crystal	symmetry	method	mean atomic volume [Å3/atom]	experimental value
Mg3La4Y	P4/mmm	DFT-PBEsol	30.8	-
Eu2Ca4Sn3Pb5	C2	DFT-PBEsol	31.1	-
KCl2F	P4/mmm	DFT-r2SCAN	24.3	-
orthorhombic CdCuCsS<sub>2</sub>	Cmme, no. 67	PET-OMAD-S (machine-learned potential)	25.9	-
tetragonal Ga<sub>4</sub>La<sub>9</sub>	I4/m, no. 87	DFT-PBEsol	28.9	-
cubic Pb<sub>3</sub>Y	Pm-3m, no. 221	SCAN	28.3	volume = 28.05 Å³/atom (diffraction)
triclinic ZnCu<sub>2</sub>GeS<sub>2</sub>Te<sub>2</sub>	P1, no. 1	DFT-PBEsol	22.0	-
monoclinic Au<sub>5</sub>Pd<sub>7</sub>	C2/m, no. 12	DFT-r2SCAN	16.0	-